DFT results

- Si2N2O [Cmc21]: PBE+D3 theoretical Eg (direct) 5.763 eV
- fluorite MgF2 [Fm-3m]: PBE theoretical Eg (direct) 6.773 eV; vs expt.: MgF2 (P42/mnm): band gap 12.2 eV
- SnS2 [Fd-3m]: PBE+D3(BJ)+SOC theoretical Eg (direct) 1.201 eV; vs expt.: SnS2 (CdI2 type (C6), P-3m1): smallest direct gap 2.88 eV (direct transition, optical absorption)
- HfO4Si [Cmmm]: GW (G₀W₀@PBE) theoretical Eg (direct) 3.665 eV
- Ge7Si5 [P3]: LDA (remark: doubtful: the gap is so narrow that the bands may be crossed or inverted) theoretical Eg (direct) 0.052 eV
- GeHgLi2O4 [C2221]: HSE06@PBE theoretical Eg (direct) 3.018 eV
- In2Se4Zn [Aem2], -2.4% isotropic strain within the (001) plane: revPBE theoretical Eg (direct) 1.042 eV; vs expt.: unstrained In2Se4Zn (alloy, I-42m): smallest direct gap 1.82 eV
- O4SnTe [Pnma]: PBEsol theoretical Eg (direct) 1.569 eV